Calculated properties

Compound	Space group	Case	Method	Remark	Result	lab value
CoNaO$_{4}$Pt	P4$_{1}$22	-	HSE06	-	highest vibration at Γ, without the longitudinal shift, in HSE06 678 cm⁻¹; strength of the strongest infrared line in HSE06 1336 km/mol per formula unit; strength per volume of all the infrared lines in HSE06 44.39 km/mol per Å³; share of the strongest infrared line in the strength of all, in HSE06 39 %; frequency of the strongest infrared line in HSE06 537 cm⁻¹	-
As$_{4}$Li$_{2}$Na$_{3}$NbNiSr	P1	-	r2SCAN+rVV10	-	density 4.16 g/cm³; energy above competing phases 35 meV/atom; cohesive energy 3.46 eV/atom	-
Ba$_{4}$IrO$_{6}$	R$\bar{3}$c	-	r2SCAN with the gap of HSE06, with independent particles	-	film's extinction coefficient k at 248 nm 0.22; film's refractive index n at 248 nm 2.30	-
MgHf2N3	P-3m1	-	r2SCAN	-	density 10.35 g/cm³; cohesive energy 6.54 eV/atom; states at Fermi level 0.156 per eV per atom	-
CuMg$_{3}$Pd$_{5}$	I4mm	-	r2SCAN	-	bulk modulus 123 GPa	-
GeTe	Cmc2$_{1}$	-	HSE06, on the structure from r2SCAN+D4	-	electronic permittivity in HSE06 16.48	GeTe (R3m): electronic permittivity 36 (295 K)
Ba$_{2}$CsIr	Cmcm	(010)-oriented surface	r2SCAN+rVV10	-	work function 1.9 eV	-
Br$_{3}$OTa	P2$_{1}$/m	-	r2SCAN	-	formation energy -1.6 eV per atom	-
SnP2O6	R-3	temperature: 300, grain: 20	r2SCAN	-	lattice thermal conductivity in its best direction at 300 K by the Boltzmann equation in r2SCAN 14.89 W/(m K); mean lattice thermal conductivity with one isotope of each element at 300 K by the Boltzmann equation in r2SCAN 14.97 W/(m K); share of the heat-carrying phonons' scattering that is by four-phonon collisions at 300 K by the Boltzmann equation in r2SCAN 8.6 %; free path beyond which half of the heat is carried at 300 K by the Boltzmann equation in r2SCAN 58.4 nm; lattice thermal conductivity along a at 300 K by the Boltzmann equation in r2SCAN 14.65 W/(m K); lattice thermal conductivity along b at 300 K by the Boltzmann equation in r2SCAN 14.65 W/(m K)	-
BaBiCdNa	F$\bar{4}$3m	-	r2SCAN+rVV10	-	formation energy -0.6 eV per atom	-
Ag$_{4}$BeMgSe$_{8}$Si$_{2}$	P$\bar{4}$	-	r2SCAN	-	formation energy -0.5 eV per atom	-
IrSiS	P21/c	-	r2SCAN+rVV10	-	magnetic moment 0.0 μB per atom	-
Ag2ZnGeTe4	I-4	temperature: 900, bands: hse06, carriers: holes, doping: 19	strained cells' stresses (r2SCAN)	-	longitudinal modulus, as AMSET was given it 68 GPa	-
FO$_{2}$W	P3$_{1}$21	-	r2SCAN	-	calculated band gap 0.0 eV	-
Pb$_{5}$Po$_{2}$Te$_{2}$	P4/nmm	-	r2SCAN+rVV10	-	formation energy -0.3 eV per atom	-
AlGaN$_{2}$	R3m	temperature: 300, grain: 20	r2SCAN	-	lattice thermal conductivity along c at 300 K by the Boltzmann equation in r2SCAN 122.25 W/(m K)	-
Mg5Rh6Tl	Immm	-	r2SCAN	-	shear modulus 66 GPa; Young's modulus 169 GPa	-
NTaW$_{2}$	P4/nmm	-	r2SCAN	-	shear modulus 188 GPa; Young's modulus 476 GPa	-
orpiment (As2S3)	P21/c	temperature: 600, bands: hse06, doping: 21	Boltzmann transport with scattering in proportion to the density of states (r2SCAN's bands fitted to HSE06's, with spin-orbit coupling)	-	Seebeck coefficient with 10²¹ electrons per cm³ at 600 K, with scattering in proportion to the density of states -122 μV/K; Seebeck coefficient with 10²¹ holes per cm³ at 600 K, with scattering in proportion to the density of states 36 μV/K	-
CuO$_{3}$Rb$_{3}$	P2$_{1}$/c	temperature: 300	r2SCAN+U	-	lattice thermal conductivity along c at 300 K by the Boltzmann equation in r2SCAN+U 0.91 W/(m K)	-
K3LiBe2F8	P-3m1	-	r2SCAN	-	magnetic moment 0.0 μB per atom	-
defect pyrochlore KO$_{3}$Ta	-	-	r2SCAN	-	electronic permittivity by r2SCAN 4.04	KO3Ta (Pm-3m): electronic permittivity 4.3 (single crystal, infrared reflectivity)
Mg3VS4	Pm-3m	temperature: 300	Boltzmann equation in r2SCAN+rVV10	without scattering by spins	mean lattice thermal conductivity in r2SCAN with dispersion forces at 300 K 22.9 W/(m K); lattice thermal conductivity in its worst direction at 300 K by the Boltzmann equation in r2SCAN 22.92 W/(m K); ratio of the best direction's lattice thermal conductivity to the worst's at 300 K by the Boltzmann equation in r2SCAN 1.00	-
GaSeCl	P3m1	bands: hse06, direction: fastest, kelvin: 300, field: 100, length: 50	ensemble Monte Carlo (on r2SCAN's valleys corrected by HSE06)	-	mean velocity of electrons over their first 50 nm at 100 kV/cm 1.83 10⁷ cm/s; electron mobility along the field by Monte Carlo 240 cm²/(V s)	-
hcp Co	P6$_{3}$/mmc	(0001)-oriented surface	r2SCAN	-	surface energy 2.2 J/m²	Co (β (HCP), P63/mmc): mean surface energy 2.1 J/m²
Bi$_{3}$Sb$_{6}$Sn	P1	-	r2SCAN+rVV10	-	shear modulus 17 GPa; Young's modulus 45 GPa	-
CrS$_{3}$Sc	P6$_{3}$22	-	r2SCAN, over all directions	-	electron effective mass 2.21 electron masses	-
SbSe$_{2}$Tl	P$\bar{1}$	-	r2SCAN+rVV10	-	lattice thermal conductivity along a at 300 K by the Boltzmann equation in r2SCAN 0.51 W/(m K); lattice thermal conductivity along b at 300 K by the Boltzmann equation in r2SCAN 0.38 W/(m K); lattice thermal conductivity along c at 300 K by the Boltzmann equation in r2SCAN 0.62 W/(m K); free path beyond which half of the heat is carried at 300 K by the Boltzmann equation in r2SCAN 9.6 nm; mean lattice thermal conductivity with one isotope of each element at 300 K by the Boltzmann equation in r2SCAN 0.50 W/(m K); share of the heat-carrying phonons' scattering that is by four-phonon collisions at 300 K by the Boltzmann equation in r2SCAN 13.6 %	-
C$_{3}$Na$_{2}$O$_{6}$	C2/c	-	PBEsol	-	formation energy -1.5 eV per atom	-
In$_{4}$Rh$_{3}$Ru	R3	-	r2SCAN+rVV10	-	bulk modulus 164 GPa	-
AsSTa	Immm	(011)-oriented surface	r2SCAN+rVV10	-	surface energy 0.3 J/m²	-
Al$_{2}$Be$_{2}$O$_{7}$Sr$_{2}$	R$\bar{3}$m	-	HSE06	-	calculated least direct gap 5.03 eV	-